First-principles data

orthorhombic cerium(III) sulfide (Ce2S3) in Pnma, #62 was studied in GGA-PBEsol, where its lattice parameter along the a axis equals 7.335 angstrom, its lattice constant b equals 3.971 angstrom, its length of lattice vector c equals 15.14 angstrom, its crystallographic density Dx equals 5.669 g/cc, its ⟨dNN⟩ equals 2.783 angstrom and its separation of the closest pair of atoms equals 2.772 angstrom. In the lab, it shows a = 7.532, b = 4.097, c = 15.728 Å (diffraction, on the paper's own axes) and a density of 5.18 g/cm³ (α).
Within r²SCAN, orthorhombic Ti2ZrSiO8 in Cmmm, #65 is found to have a lattice parameter along the a axis of 6.351 angstrom, a lattice constant b of 6.501 angstrom and a length of lattice vector c of 5.979 angstrom.
P incorporated on the N sublattice in hexagonal MoTa5N6 in P-6, #174 (5.56% P doping) was studied in r²SCAN, where its lattice parameter along the a axis equals 5.257 angstrom, its length of lattice vector c equals 5.836 angstrom, its average bond length at the dopant site (5 nearest neighbors) equals 2.338 angstrom and its change in cell volume per atom equals 2.983 %.
Within r²SCAN+rVV10, N incorporated on the O sublattice (site 3 of 3) in monoclinic Sn5O6 in P21/c, #14 (8.33% N doping) is found to have a lattice parameter along the a axis of 13.09 angstrom, a lattice constant b of 4.795 angstrom, a length of lattice vector c of 5.884 angstrom, an average bond length at the dopant site (3 nearest neighbors) of 2.050 angstrom and a change in cell volume per atom of -2.546 %.
monoclinic InCo2FeN in P2/m, #10 was studied in r²SCAN, where its lattice parameter along the a axis equals 3.813 angstrom, its lattice constant b equals 3.870 angstrom and its length of lattice vector c equals 3.869 angstrom.
Cd incorporated on the Ta sublattice (4-fold site) in orthorhombic pentatantalum trisilicide (Ta5Si3) in Fmmm, #69 (1/20 substitution) was studied in r²SCAN, where its lattice parameter along the a axis equals 9.236 angstrom, its lattice constant b equals 9.237 angstrom, its length of lattice vector c equals 11.88 angstrom, its average bond length at the dopant site (4 nearest neighbors) equals 2.570 angstrom and its change in cell volume per atom equals 0.342 %.
monoclinic InScN2 in Pm, #6 was studied in r²SCAN, where its lattice parameter along the a axis equals 5.629 angstrom, its lattice constant b equals 3.258 angstrom and its length of lattice vector c equals 7.904 angstrom.
Bi substituting for As in Rh2AsSb in P21/c (12.5% Bi) was studied in r²SCAN, where its lattice parameter along the a axis equals 7.530 angstrom, its lattice constant b equals 6.357 angstrom, its length of lattice vector c equals 5.850 angstrom, its average bond length at the dopant site (6 nearest neighbors) equals 2.735 angstrom and its change in cell volume per atom equals 2.082 %.
Within r²SCAN, trigonal Ga5InPSb5 in P3m1, #156 is found to have a lattice parameter along the a axis of 4.312 angstrom and a length of lattice vector c of 21.16 angstrom.
Within r²SCAN, Ga incorporated on the In sublattice in tetragonal In2SSe2 in I41md, #109 (1/12 substitution) is found to have a lattice parameter along the a axis of 7.446 angstrom, a length of lattice vector c of 12.06 angstrom, an average bond length at the dopant site (4 nearest neighbors) of 2.406 angstrom and a change in cell volume per atom of -1.746 %.
V5Mo4Rh in P4/mmm was studied in r²SCAN, where its lattice parameter along the a axis equals 3.054 angstrom, its length of lattice vector c equals 15.20 angstrom, its crystallographic density Dx equals 8.684 g/cc, its ⟨dNN⟩ equals 2.629 angstrom and its separation of the closest pair of atoms equals 2.600 angstrom.
Within r²SCAN, Cd incorporated on the Sn sublattice in cubic perovskite barium stannate (1/8 substitution) is found to have a lattice parameter along the a axis of 4.162 angstrom, an average bond length at the dopant site (6 nearest neighbors) of 2.188 angstrom and a change in cell volume per atom of 2.236 %.
Within r²SCAN, rhombohedral RuMg3O6 in R-3, #148 is found to have a lattice parameter along the a axis of 8.557 angstrom and a length of lattice vector c of 10.11 angstrom.
hexagonal Nb2TaCN2 in P-6m2, #187 was studied in r²SCAN, where its lattice parameter along the a axis equals 3.008 angstrom and its length of lattice vector c equals 16.55 angstrom.
Within r²SCAN, Ge incorporated on the C sublattice in tetragonal lanthanum platinum borocarbide (LaPt2B2C) in I4/mmm, #139 (1/5 substitution) is found to have a lattice parameter along the a axis of 3.944 angstrom, a length of lattice vector c of 10.86 angstrom, an average bond length at the dopant site (2 nearest neighbors) of 2.065 angstrom and a change in cell volume per atom of 4.176 %.
Al substituting for Co in Fe7Co in Pmmm (1 in 4) was studied in GGA-PBEsol, where its lattice parameter along the a axis equals 2.802 angstrom, its lattice constant b equals 3.954 angstrom, its length of lattice vector c equals 7.921 angstrom, its average bond length at the dopant site (8 nearest neighbors) equals 2.466 angstrom and its change in cell volume per atom equals 0.495 %.
As incorporated on the Nb sublattice in wolframite indium niobate (1/4 substitution) was studied in r²SCAN, where its lattice parameter along the a axis equals 4.822 angstrom, its lattice constant b equals 5.727 angstrom, its length of lattice vector c equals 5.102 angstrom, its average bond length at the dopant site (6 nearest neighbors) equals 1.870 angstrom and its change in cell volume per atom equals -2.972 %.
Within r²SCAN, Fe incorporated on the Al sublattice (site 2 of 2) in trigonal Al4V8CN3 in P-3m1, #164 (25% Fe doping) is found to have a lattice parameter along the a axis of 2.848 angstrom, a length of lattice vector c of 26.03 angstrom, an average bond length at the dopant site (12 nearest neighbors) of 2.730 angstrom and a change in cell volume per atom of -1.137 %.
Sc incorporated on the Ti sublattice in tetragonal magnesium orthotitanate (Mg2TiO4) in P4122, #91 (1/4 substitution) was studied in r²SCAN, where its lattice parameter along the a axis equals 5.994 angstrom, its length of lattice vector c equals 8.486 angstrom, its average bond length at the dopant site (6 nearest neighbors) equals 2.089 angstrom and its change in cell volume per atom equals 1.795 %.
Within r²SCAN, hexagonal Zn4PdHf in P6/mmm, #191 is found to have a lattice parameter along the a axis of 4.277 angstrom and a length of lattice vector c of 5.741 angstrom.
Within r²SCAN, Ag incorporated on the Hg sublattice (next to 2 Se and 2 Te) in triclinic Hg2Cd2Se3Te in P1, #1 (1/8 substitution) is found to have a lattice parameter along the a axis of 4.361 angstrom, a lattice constant b of 7.669 angstrom, a length of lattice vector c of 7.680 angstrom, an average bond length at the dopant site (4 nearest neighbors) of 2.674 angstrom and a change in cell volume per atom of -0.976 %.
Within r²SCAN, Zn incorporated on the Co sublattice in hexagonal NiCoLa in P-6m2, #187 (1/8 substitution) is found to have a lattice parameter along the a axis of 4.039 angstrom, a length of lattice vector c of 4.197 angstrom, an average bond length at the dopant site (3 nearest neighbors) of 2.408 angstrom and a change in cell volume per atom of 5.742 %.
α-cristobalite GeO2 in P41212 was studied in HSE06, where its lattice parameter along the a axis equals 5.093 angstrom, its length of lattice vector c equals 7.225 angstrom, its crystallographic density Dx equals 3.708 g/cc, its ⟨dNN⟩ equals 1.738 angstrom and its separation of the closest pair of atoms equals 1.738 angstrom. In experiments on GeO2 (P41212), a = 4.99, c = 7.06 Å (α-cristobalite type). In experiments on GeO2 (amorphous, vitreous), the density is 3.637 g/cm³ (298 K).
Within rVV10, orthorhombic VWTa2S8 in Pmm2, #25 is found to have a lattice parameter along the a axis of 3.299 angstrom, a lattice constant b of 12.27 angstrom and a length of lattice vector c of 5.716 angstrom.